In the lab, CaZrO3 (Pm-3m) shows a volume of 12.99 Å³/atom (diffraction).
Q: What does HSE06 give for cubic CaZrO3 in Pm-3m?
A: The atomic volume is 14 Å³/atom.

Task: estimate the PBEsol+DMFT result for F6 Mg1 V2 in C2/m (remark: not the ground state).
Answer: max. long-lived d moment (PM state) 2.986 Bohr magnetons and largest instantaneous d-shell moment m_inst 3.017 Bohr magnetons

Task: estimate the r²SCAN result for B2 Cd1 O6 Si1 in R-3 (using the CdB2GeO6 cell parameters).
Answer: lowest optical phonon frequency at Γ (imaginary shown as negative) 124.6 cm⁻¹, one-third of the trace of the high-frequency dielectric tensor 3.289, polarization-averaged long-wavelength refractive index 1.814 and optical birefringence (extraordinary minus ordinary) -0.093

Q: What does r²SCAN+D3(BJ) give for Br1 H1 O1 Th1 in R-3m?
A: The atomic volume is 18 Å³/atom.

Task: estimate the PET-OMAD-S (machine-learned potential) result for Ag1 Bi1 Pb1 in P63mc.
Answer: lowest optical phonon frequency at Γ (imaginary shown as negative) 35.49 cm⁻¹

Task: estimate the GGA-PBEsol result for ordered Sc0.2Al0.8N in I-4m2 (uniaxial strain ∥ [100]: -2.25%).
Answer: ΔE vs. the undeformed cell 5.040 meV per atom and uniaxial stress (+ tensile, − compressive) -6.425 GPa

Task: estimate the GGA-PBEsol result for Mo1 Pt1 W2 in Pmmm.
Answer: formation energy from the elements 0.1 eV per atom

Q: What does rSCAN give for Mg4VO5 in I4/m (remark: not the ground state)?
A: The net spin moment is 0.3 μB/atom.

Q: What does MACE-MPA-0 (machine-learned potential) give for Cu2 La1 Mg2 in I4/mmm?
A: The atomic volume is 21 Å³/atom.

Task: estimate the RS-DDH+SOC result for ordered In0.5Ga0.5S in R3m.
Answer: theoretical Eg 2.1 eV

Q: What does HISS give for Bi1 Hf1 Mg1 in P4/nmm?
A: The lowest optical phonon frequency at Γ (imaginary shown as negative) is 71.10 cm⁻¹.

Task: estimate the HSEsol result for CuGaTe2 in Cm.
Answer: electronic DOS in a window of about ±0.4 eV centered on the Fermi energy 0.071 states/eV per atom